First-principles data

When AgAlSiSe4 [I-4, tetragonal] is calculated with GGA-PBEsol, the m_h* (harmonic average over directions) is 0.974 m0, the Hill shear modulus is 20.83 GPa, the Young's modulus (Voigt–Reuss–Hill average) is 52.90 GPa, the c11 is 55.83 GPa and the c12 is 24.18 GPa. When GaGeIO6 [P312, trigonal] (using the GaPbIO6 cell parameters) is calculated with sX-LDA, the theoretical minimum vertical band gap is 3.210 eV. When CaMgO2 [Pmmn, orthorhombic] ((001) in-plane biaxial strain of +1.6%) is calculated with AM05, the strain energy per atom is 5.078 meV per atom and the average of the two in-plane principal stresses (tension taken as positive) is 4.180 GPa. We ran r²SCAN on Pt5Au [P4/mmm] (+2.4% biaxial strain in the (001) plane) and found that its density of states within about 0.2 eV of the Fermi energy is 1.348 states/eV per atom and its average of the two in-plane principal stresses (tension taken as positive) is 2.727 GPa. When MgSc3C [Pm-3m] is calculated with LDA, the density of states within about 0.2 eV of the Fermi energy is 1.378 states/eV per atom, the Hill shear modulus is 56.07 GPa, the Young's modulus (Voigt–Reuss–Hill average) is 140.4 GPa, the c11 is 159.1 GPa, the c12 is 61.70 GPa and the c44 is 61.59 GPa. When NiCo2Sn2 [P3m1, trigonal] is calculated with r²SCAN, the ρλ figure of merit for c-axis transport is 22.31 10⁻¹⁶ Ω m². When GaAl2SbAs2 [Imm2] is calculated with HSE, the theoretical minimum vertical band gap is 1.724 eV. We ran HSE on RuCoNiAl3 [P4mm] (+1% biaxial strain in the (001) plane) and found that its theoretical band-gap energy is 0.00 eV. We ran PET-OMAD-S (machine-learned potential) on HgGaSe2 [R-3m, rhombohedral] and found that its formation enthalpy is -0.29 eV atom⁻¹. We ran r²SCAN on ordered RbTa0.75Nb0.25O3 [Im-3m, cubic] (using the K4Ta3NbO12 cell parameters) and found that its theoretical minimum vertical band gap is 2.437 eV. We ran HISS on Ti3InSi2 [P4/mmm] and found that its theoretical band-gap energy is 0.00 eV. When RbCs2P [Fm-3m, cubic] is calculated with LDA, the volume per atom is 35.0 Å3/atom. When W2CoIrNi2Si6 [Fmm2, orthorhombic] is calculated with HISS, the volume per atom is 14.0 Å3/atom. When AgAuSe2 [C2/m] is calculated with GGA-PBEsol, the formation enthalpy is -0.07 eV atom⁻¹. We ran TASK on Mn2As [P4/nmm] and found that its density of states within about 0.2 eV of the Fermi energy is 0.588 states/eV per atom, its spin polarization around the Fermi energy is -40.65 % and its largest local magnetic moment (spin contribution) is 4.199 Bohr magnetons. In experiments on it, the ordered moment is 3.5 μB (for Mn, neutron powder diffraction). When BaSr3Ca2S6 [Cm] is calculated with GGA-PBEsol, the K_0 is 54 GPa.